HSE06 run on rock-salt ScP (Fm-3m) (remark: without LO-TO splitting) finished: top optical phonon = 304 cm-1
r2SCAN+D3(BJ) run on Hg3Zn3Se2S2Te2 (Cm) finished: mean electron mass = 0.06 m_e
PBEsol+SOC run on TiAgCu (I4mm) finished: net moment = 0.14 μB/atom
DD-RSH-CAM run on Ba2Sc2Ag2SeS5 (Cm) finished: calculated band gap = 1.93 eV
PBEsol run on B2 RuAl (Pm-3m) finished: density of states within about 0.2 eV of the Fermi level = 0.780 states/eV per atom, mean Fermi velocity = 5.663 10⁵ m/s
PBEsol run on WGeSi (C2/m) finished: phonon-limited resistivity at 300 K = 17.7 μΩ cm
r2SCAN run on YLuO3 (Pnma), under biaxial strain of +3% in the (001) plane finished: lowest optical phonon at the zone centre (negative if imaginary) = 51.02 cm⁻¹, mean electronic relative permittivity = 4.121, long-wavelength refractive index (mean over directions) = 2.030
MACE-MPA-0 (machine-learned potential) run on In2GeI4 (C2/m) finished: bulk modulus = 10 GPa
HSE06 run on Hf2WSe2Te4 (P3m1) finished: calculated band gap = 0.00 eV
r2SCAN+rVV10 run on IrPdGeSi (Pmn21) finished: energy of formation = -0.54 eV/atom
LDA run on Al6PAs5 (C222) finished: volume = 22.1 Å³/atom
SCAN+rVV10 run on BaCd2Sb (P4mm) finished: calculated band gap = 0.00 eV
PET-MAD-S 1.6 (machine-learned potential) run on InGa5Sb3As3 (P3m1) finished: energy of formation = -0.29 eV/atom
PET-OMAD-S (machine-learned potential) run on PdTe2 (P-3m1) finished: elastic constant C44 = 31.31 GPa, Poisson's ratio (Hill average) = 0.335, longitudinal speed of sound in a polycrystal = 3.666 km/s, transverse speed of sound in a polycrystal = 1.826 km/s, elastic Debye temperature = 212.2 K; vs experimental value: Debye temperature = 212 K (layered transition metal dichalcogenide, single crystal, calorimetric, relaxation calorimetry)
rVV10 run on BSF (P21/m) (remark: without LO-TO splitting) finished: top optical phonon = 1190 cm-1
PET-MAD-S 1.6 (machine-learned potential) run on Ba2AuP (Fm-3m) finished: longitudinal speed of sound in a polycrystal = 3.247 km/s, transverse speed of sound in a polycrystal = 1.806 km/s, elastic Debye temperature = 191.6 K